formula; symmetry; system; functional; result; experimental value
Fe6Al2B; P-62m, No. 189; Fe_Al[0] defect, 27-atom supercell; HSE06; "DOS within ~0.4 eV of EF 0.301 states/eV per atom; spin polarization around the Fermi energy -50.64 %; net spin magnetic moment per cell 49.86 Bohr magnetons; largest single-site spin moment (m_max) 3.165 Bohr magnetons"; -
Ba2ZnSn; P21/m, No. 11; (010) slab, film 12.0 angstroms in thickness; HISS; theoretical band gap 0.28 eV; -
NiRh3Al8; Pm-3m, No. 221; -; r2SCAN; volume 16.1 Å3/atom; -
ilmenite-type LiNbO3; R-3, No. 148; Ba_Nb defect, site fraction 1/8; PBEsol; "a-axis length 5.294 angstrom; c-axis lattice parameter 14.39 angstrom; average distance from the dopant site to its 6 nearest neighbors 2.618 angstrom; relative variation of the volume per atom 5.387 %"; -
InAl3As3Sb; Pm; neutral Sb-on-As antisite (next to 3 Al and 1 In), 32-atom cell; HSE06; "theoretical max. energy gap near EF 1.367 eV; theoretical energy separation between the highest filled and lowest empty states 1.367 eV"; -
Ca2BN; C2/m, No. 12; V_Ca[0] defect (3-fold site), 24-atom supercell; PBEsol; DOS within ~0.4 eV of EF 0.336 states/eV per atom; -
BaCaAsP; P3m1, No. 156; -; HSE12; volume 30.1 Å3/atom; -
Sc2Se3; R-3m, No. 166; atomically thin sheet, 2-layer stack; sX-LDA; theoretical direct band gap 2.680 eV; bulk Sc2Se3 (Fddd): band gap = 2.13 eV
BaBiSe3; P-1, No. 2; -; r2SCAN-L; "theoretical max. energy gap near EF 1.236 eV; theoretical energy separation between the highest filled and lowest empty states 1.236 eV"; BaBiSe3 (orthorhombic BaBiSe3 type, P212121): band gap = 0.9 eV (powder, 300 K, diffuse reflectance)
Y6Te3Se2; C2/m, No. 12; V_Y[0] defect (next to 3 Se and 3 Te), 33-atom supercell; HSE06; DOS within ~0.4 eV of EF 0.500 states/eV per atom; -
Fr2AgInCl6; Fm-3m, No. 225; O_Cl defect, site fraction 1/24; r2SCAN; "net spin magnetic moment per cell 1 Bohr magnetons; largest single-site spin moment (m_max) 0.543 Bohr magnetons"; -
TiVGe; P4/nmm, No. 129; (001) slab, film 7.0 angstroms in thickness; r2SCAN; surface energy 1.91 J/m2; -